How well do first-principles methods describe LaPtSn (P-62m)?

### Lattice constant a
| source | value | notes |
|---|---|---|
| experiment | 7.626 Å | Guinier X-ray powder diffraction |
| GGA-PBE | 7.726 Å | calculated |
| GGA-PBEsol | 7.592 Å | calculated |

### Lattice constant c
| source | value | notes |
|---|---|---|
| experiment | 4.186 Å | Guinier X-ray powder diffraction |
| GGA-PBEsol | 4.173 Å | calculated |
| GGA-PBE | 4.213 Å | calculated |